Computed values

* Zr2FeNi (Pmma): r2SCAN meta-GGA (remark: the magnetic order is undecided) magnetization M 0.4 μB per atom
* Sc2V2SnGe (I4mm): DFT (PBEsol) magnetization M 0.0 μB per atom
* InGaSb4 (Cmc2_1): r2SCAN+rVV10 magnetization M 0.0 μB per atom
* Sc2Rh3Ga9 (C2/c): r2SCAN meta-GGA magnetization M 0.0 μB per atom
* Mo2FeB2 (P-6m2): r2SCAN meta-GGA magnetization M 0.0 μB per atom
* YRu3P4 (P2_1/c): r2SCAN+rVV10 magnetization M 0.0 μB per atom
* Zn2MoTc2N6 (Cm): r2SCAN meta-GGA magnetization M 0.0 μB per atom
* Nb5Co4Ge (C2/m): r2SCAN meta-GGA magnetization M 0.1 μB per atom
* Cu2O(SeO3) (Cc): r2SCAN+U magnetization M 0.0 μB per atom; vs lab value: Cu2O(SeO3) (P213): net moment = 0.143 μB/atom (at 2 K, by SQUID magnetometry, on a single crystal)
* HfSn3 (Pmma): r2SCAN meta-GGA magnetization M 0.0 μB per atom
* CdBe2O3 (Imm2): r2SCAN meta-GGA magnetization M 0.0 μB per atom
* WNF (P3): r2SCAN meta-GGA magnetization M 0.0 μB per atom